Simulation summary

[DFT-PBEsol] HfNbO6Pb2 (P4/mmm, No. 123), P4/mmm atomic arrangement with 67% mixed pairs: cell volume per atom = 13.6 Å³/atom
[Stillinger-Weber (force field)] tiemannite (HgSe), -2.4% biaxial strain parallel to (111): cell volume per atom = 27.4 Å³/atom [expt.: unstrained HgSe (F-43m): volume = 28.07 Å³/atom (diffraction)]
[revPBE+D3(BJ)] Zn3SSeTe (Cm), -1.6% uniaxial strain along [010]: cell volume per atom = 23.4 Å³/atom
[LDA+U] delafossite AgInO2 (R-3m, No. 166): cell volume per atom = 14.1 Å³/atom [expt.: volume = 14.63 Å³/atom (diffraction)]
[MACE-MPA-0 (machine-learned potential)] CdMg2O6Zn3 (P3m1, No. 156): cell volume per atom = 13.0 Å³/atom
[DFT-PBE] Ca2FeO6Ta (P4/mmm, No. 123): cell volume per atom = 12.3 Å³/atom
[PET-OMat-S (machine-learned potential)] cubic LaAlO3 (Pm-3m), +1.6% uniaxial strain along [111]: cell volume per atom = 11.2 Å³/atom [expt.: unstrained LaAlO3 (Pm-3m): volume = 11.08 Å³/atom (diffraction)]
[DFT-PBE] Hf3ZrO8 (P-42m), +0.5% biaxial strain in the (001) plane: cell volume per atom = 11.3 Å³/atom
[DFT-PBEsol] AsGaInSb (R3m, No. 160): cell volume per atom = 28.4 Å³/atom
[DFT-PBE] C2Ge2PbSi3 (Cmm2, No. 35), under uniaxial strain of -2% in the [001] direction: cell volume per atom = 17.2 Å³/atom
[rev-vdW-DF2] hexagonal BN, under uniaxial strain of +0.75% in the [0001] direction: cell volume per atom = 9.0 Å³/atom [expt.: unstrained BN (P63/mmc): volume = 9.04 Å³/atom (diffraction)]
[DFT-PBEsol] cubic perovskite CdCsF3 (Pm-3m, No. 221), under uniaxial strain of +2% in the [110] direction: cell volume per atom = 18.0 Å³/atom
[DFT (LDA)] InScO3 (R32): cell volume per atom = 11.9 Å³/atom
[DFT-PBEsol] In2GaAlP4 (I-4), +2% biaxial strain in the (100) plane: cell volume per atom = 23.1 Å³/atom
[DFT-PBEsol] HfSi8TiV2 (Cm, No. 8), +0.5% biaxial strain parallel to (001): cell volume per atom = 13.9 Å³/atom
[MACE-MPA-0+D3(BJ) (machine-learned potential)] Ba2O6SnZr (Fm-3m, No. 225): cell volume per atom = 14.7 Å³/atom